{"formula": "ordered Mg0.5Zn0.5BeSe2", "sg": "Pc", "xc": "derived from a search for surface states (r2SCAN)", "remark": "may differ on a face or cut of like energy", "surface band gap as a percentage of the bulk gap at the semi-local level [%]": 100}
{"formula": "CuReCl4", "sg": "P63/mmc", "xc": "r2SCAN+rVV10", "ρ [g/cm³]": 5.19, "formation energy with respect to competing phases [meV atom⁻¹]": 64, "crystal binding energy relative to isolated atoms [eV/atom]": 3.66}
{"formula": "UB2", "sg": "P6/mmm", "xc": "PBEsol", "volume per atom [Å³ per atom]": 10.7, "lab value": "volume = 11.28 Å³/atom (diffraction)"}
{"formula": "Lu2Pd2Pb (100)", "sg": "P4/mbm", "xc": "RPBE", "E_ads(C) from RPBE [eV]": 2.84, "CH3 adsorption energy using the revised PBE functional of Hammer, Hansen and Nørskov [eV]": 0.21, "C adsorption energy minus CH3 adsorption energy (RPBE) [eV]": 2.63}
{"formula": "W3SeS5", "sg": "Cm", "xc": "HSE06+D3", "total magnetic moment per atom [μB per atom]": 0.00}
{"formula": "ordered Cs0.5Rb0.5Hf2Zr2N5", "sg": "P2/m", "xc": "r2SCAN, for its lowest face", "surface formation energy per unit area [J/m2]": 0.09, "Φ [eV]": 2.34}
{"formula": "LaY(BO3)2", "sg": "Pmc21", "case": "(110) surface", "xc": "r²SCAN", "surface energy [J/m2]": 1.09}
{"formula": "LiCoC4O4", "sg": "P-43m", "xc": "HSE06", "calculated band gap [eV]": 5.39}
{"formula": "Ba4HfO6", "sg": "R-3c", "xc": "PBEsol", "ρ [g/cm³]": 7.00, "formation energy with respect to competing phases [meV atom⁻¹]": 47}
{"formula": "KAgV2O6", "sg": "C2/c", "xc": "r²SCAN", "formation enthalpy [eV/atom]": -2.22}
{"formula": "orthorhombic perovskite LaVO3", "xc": "HSE06", "volume per atom [Å³ per atom]": 12.0, "lab value": "volume = 12.11 Å³/atom (diffraction)"}
{"formula": "ScZrFe2GeSi (001)", "sg": "Pmma", "xc": "r²SCAN", "surface energy [J/m2]": 1.44}